Crystal & Space group & System & Method & Remark & Result & expt. \\
\hline
ditantalum silicide (Ta$_{2}$Si) & I4/mcm, no. 140 & - & HSE03 & - & density of states within about 0.4 eV of the Fermi level 0.469 states/eV per atom & - \\
Cu2HgSiS4 & Pmn21 & Co substituting for Hg, 1 in 4 & BEEF-vdW & doubtful: it includes the strain energy of another functional's geometry & substitution energy -0.3 eV & - \\
PdFeOTe & P4/nmm & - & rMS-RPBEl & - & density of states within about 0.2 eV of the Fermi level 0.555 states/eV per atom; spin polarisation near the Fermi level -20.71 %; largest spin moment on one atom 3.198 μB & - \\
HfTi$_{4}$C$_{5}$ & C2/m, no. 12 & neutral C vacancy (next to 2 Hf and 4 Ti), 30-atom supercell, referenced to the pure elements & rev-vdW-DF2 & doubtful: it includes the strain energy of another functional's geometry & formation energy 1.1 eV & - \\
Cd$_{2}$HgS$_{2}$Se & Imm2, no. 44 & - & r²SCAN & - & lattice constant a 4.231 Å; lattice constant b 4.233 Å; lattice constant c 17.90 Å & - \\
Pt$_{2}$AuSn$_{6}$ & P$\bar{3}$1m, no. 162 & - & OFR2 & - & density of states within about 0.2 eV of the Fermi level 0.426 states/eV per atom & - \\
(110) La$_{4}$HfAs$_{5}$ surface & I4, no. 79 & film thickness 13.3 Å & MS1 & doubtful: it includes the strain energy of another functional's geometry & surface energy 0.9 J/m² & - \\
AgVO3 & P1 & Hg substituting for Ag (site 2 of 4), 1 in 8 & r²SCAN & - & substitution energy 0.8 eV & - \\
PtAuGa2 & P-3m1 & - & r²SCAN & - & density of states within about 0.4 eV of the Fermi level 0.338 states/eV per atom & - \\
KCrSeTe & R3m, no. 160 & - & HISS & - & calculated band gap 1.3 eV & - \\
RbScTe$_{2}$ & R$\bar{3}$m, no. 166 & - & LDA & doubtful: it includes the strain energy of another functional's geometry & formation energy -1.3 eV per atom & - \\
Zn3Ga5 & R-3m & - & HSE & - & density of states within about 0.4 eV of the Fermi level 0.312 states/eV per atom & - \\
CdI2 & P-3m1 & Cl substituting for I (site 2 of 5), 1 in 30 & HISS & - & calculated widest gap near the Fermi level 3.587 eV; calculated gap between filled and empty levels 3.587 eV & undoped CdI2 (hexagonal): band gap = 3.47 eV \\
SrZn$_{2}$O$_{3}$ & Immm, no. 71 & Hg at the Zn position, 1 in every 18 substituted & r²SCAN & - & lattice constant a 3.329 Å; lattice constant b 4.289 Å; lattice constant c 10.52 Å; mean distance from the doped site to its 5 nearest neighbours 2.266 Å; change in volume per atom 1.720 % & - \\
Zr$_{3}$Pd$_{4}$ & R$\bar{3}$, no. 148 & Pt at the Pd position (site 2 of 3), 1 in every 16 substituted & r²SCAN-L & - & density of states within about 0.4 eV of the Fermi level 0.784 states/eV per atom & - \\
(10$\bar{1}$0) NbIrIn surface & P$\bar{6}$2m, no. 189 & film thickness 6.7 Å & GGA-PBEsol & - & surface energy 2.3 J/m² & - \\
ZrTiGe2O8 & Cmm2 & (100) surface, 9.6 Å film & HISS & - & calculated smallest direct gap 3.562 eV & - \\
PdSe2 & Pa-3 & (010) surface, 12.0 Å film & GGA-PBEsol & - & work function 4.8 eV & PdSe2 (puckered pentagonal layered, Pbca): work function = 4.88 eV (film, 20 layers, Kelvin probe force microscopy) \\
Y3CBi & P63/mmc & (10-10) surface, 17.5 Å film & HSE & - & calculated band gap 0.0 eV & - \\
LaNiRuGe$_{2}$ & I$\bar{4}$m2, no. 119 & - & r²SCAN+rVV10 & - & volume 18 Å³ per atom & - \\
InGaNAs & Cm, no. 8 & - & HSE & - & calculated band gap 0.0 eV & - \\
stannite copper zinc tin sulfide & - & Cr at the Zn position, 1 in every 5 substituted & MACE-MPA-0 (machine-learned potential) & - & substitution energy 0.9 eV & - \\
W$_{2}$Pd$_{3}$Pt$_{3}$ & C222, no. 21 & - & r²SCAN & - & calculated band gap 0.0 eV & - \\
Ca$_{3}$Mg$_{4}$Y$_{2}$ & P$\bar{3}$m1, no. 164 & - & MS-B86bl & doubtful: it includes the strain energy of another functional's geometry & formation energy 0.0 eV per atom & - \\